Simulation summary

Formula  Space group  System  Method  Calculated smallest direct gap [eV]  expt.
alpha-VNaO3  C2/c  (001)-oriented surface, 11.1-Å-thick slab  HISS  5.492  bulk VNaO3 (C2/c): band gap = 3.1 eV (powder, 295 K, diffuse reflectance)